formula & space group & system & theory & remark & theoretical band gap [eV] & experiment \\
\hline
Zn2PbMg2Te5 & I-4m2 & - & HSE06 hybrid DFT & - & 1.64 & - \\
NiLa4O8 & Cmmm & -0.5% uniaxial strain along [001] & DFT (PBEsol) & doubtful: two programs disagree under PBEsol & 0.68 & - \\
C24H56BiI9N4 & P-1 & +3% uniaxial strain along [010] & HISS & - & 3.13 & unstrained C24H56BiI9N4 (P-1): optical gap 1.58 eV (absorption onset) \\
VAuTe2 & R-3m & at 15 GPa & SG4 & - & 0.00 & - \\
B4P3As & P3m1 & +2.4% shear strain between [11-20] and [1-100] & DFT (PBEsol) & - & 0.48 & - \\
C8H18N2O4 & C2/m & at 6 GPa & AK13 & - & 5.35 & - \\
Sn2AgNi3Sb & Cm & at 12 GPa & WC & - & 0.00 & - \\
Mn2TmGe2 & I4/mmm & -1.5% biaxial strain in the (110) plane & DFT (PBEsol) & - & 0.00 & - \\
B3N2P & Fmm2 & - & HSE06+D3(BJ) & - & 1.22 & - \\
BiMg2SbN4 & Pmn21 & - & DD-RSH-CAM & - & 1.71 & - \\
B4BiAsSb2 & Amm2 & +1.6% biaxial strain in the (001) plane, other dimensions held & HLE17 & - & 0.54 & - \\
Bi2GeN2O2 & P-3m1 & - & HSE06 hybrid DFT & - & 1.82 & - \\
RuTiHf2 & P4/mmm & - & rVV10 & - & 0.00 & - \\
Al5Ni3Pt2 & P2/m & -1.2% uniaxial strain along [001] & DFT (PBEsol) & - & 0.00 & - \\
GeZr3O8 & P-4m2 & - & HSE06 hybrid DFT & - & 2.49 & - \\
tribromofluoromethane & Pnma & - & HSE06+D3(BJ) & - & 4.67 & - \\